DFT results

Ti2InC (P63/mmc, #194) by B3LYP (remark: without LO-TO splitting) → highest zone-center phonon 615 cm⁻¹
thallium bismuth telluride (R-3m, #166) by r²SCAN0 → formation energy -0.37 eV per atom
CsLu7Se11 (Cmce, #64), on the r2SCAN+rVV10 structure by LC-ωPBE → theoretical band gap 6.78 eV
orthorhombic antimony selenide by revPBE+D3 (remark: of the electrons alone, at long wavelengths) → refractive index 4.85, birefringence 1.03; vs experiment: refractive index = 4.05 (at 1550 nm, crystalline state, ellipsometry)
lacunar spinel GaNb4S8 by rVV10 → spin moment of Nb 0.00 μB
chrome carbide (Pnma, #62) by OFR2 → formation energy -0.15 eV per atom; vs experiment: formation enthalpy = -88.8 kJ/mol (orthorhombic, 298 K)
HoIr (Pm-3m) by vdW-DF3-opt2 → volume 19.3 Å³ per atom; vs experiment: volume = 19.36 Å³/atom (diffraction)
helvine (Be3Mn4Si3O12S) by vdW-DF2 → volume 12.9 Å³ per atom; vs experiment: volume = 12.14 Å³/atom (diffraction)
double perovskite cesium sodium bismuth chloride by r²SCAN+D3 → formation energy -1.93 eV per atom
NaAlGe (P4/nmm, #129) by rev-vdW-DF2 → volume 21.3 Å³ per atom; vs experiment: volume = 21.46 Å³/atom (diffraction)
calcium metagermanate perovskite (Pnma, #62) by vdW-DF2 → lattice constant a 5.488 Å, lattice constant b 7.673 Å, lattice constant c 5.413 Å; vs experiment: a = 5.261, b = 5.27, c = 7.447 Å (orthorhombic GdFeO3-type perovskite, single crystal, 300 K, Pbnm setting, single-crystal X-ray diffraction, on the paper's own axes)
β-pyrochlore RbOs2O6 by revPBE+D3 → formation energy -1.11 eV per atom
Be4Si2O7(OH)2 (Cmc21) by vdW-DF3-opt2 → bulk modulus 72 GPa; vs experiment: bulk modulus = 72 GPa (bertrandite, high-pressure X-ray diffraction)
CeRhAs (Pnma, #62) by r²SCAN+D3 → lattice constant a 7.568 Å, lattice constant b 4.398 Å, lattice constant c 7.144 Å; vs experiment: a = 7.535, b = 4.308, c = 7.365 Å (diffraction, on the paper's own axes)
RbPSe6 (Pca21, #29) by PBE → volume 32.2 Å³ per atom; vs experiment: volume = 28.92 Å³/atom (293 K, diffraction)
CaZn2 (Imma, #74) by MS2 → bulk modulus 51 GPa
yttrium iron garnet (YIG), on the r2SCAN structure by HSE06 (remark: on the structure from r²SCAN, of the electrons alone, at long wavelengths) → refractive index 2.14, birefringence 0.000; vs experiment: refractive index = 2.168 (single crystal, at 3000 nm, minimum deviation)
FeAl2O4 (Fd-3m) by B3LYP → theoretical band gap 3.53 eV
chiolite Na5Al3F14 by r2SCAN → lattice constant a 6.968 Å, lattice constant c 10.401 Å; vs experiment: a = 7.01, c = 10.41 Å (chiolite)
zinc-blende GaP (F-43m) by PET-MAD, harmonic, on a structure that the potential relaxed and DFT didn't (remark: without LO-TO splitting) → highest zone-center phonon 349 cm⁻¹; vs experiment: highest zone-centre phonon = 365 cm⁻¹ (zincblende, quoted experimental phonon frequency)
manganese germanium diphosphide (I-42d, #122) by r²SCAN+D3 (remark: D3 may have made this false) → formation energy -0.29 eV per atom
Re2C (P63/mmc, #194) by r²SCAN, Reuss's bound at 300 K → bulk modulus 412 GPa; vs experiment: bulk modulus = 375 GPa (single crystal, single-crystal XRD under compression)
Ag2MoI4O14 (C2/c, #15), on the r2SCAN structure by DD-r²SCANH with spin-orbit coupling → theoretical band gap 3.77 eV
cesium silver indium chloride double perovskite (Fm-3m, #225) by BEEF-vdW → lattice constant a 10.808 Å; vs experiment: a = 10.481 Å (cubic double perovskite (elpasolite), powder XRD)